DFT results

| formula | symmetry | functional | result | observed |
|---|---|---|---|---|
| NiNb2O6 | #60 | DFT-r2SCAN | unit-cell parameter a 14.043 angstrom; cell length c 5.016 angstrom | a = 14.023, b = 5.677, c = 5.018 Å (columbite, orthorhombic, 300 K, Pbcn setting, powder XRD, on the paper's own axes) |
| Ir2S3 | Pbcn | LAK | calculated VBM–CBM gap 1.27 eV | - |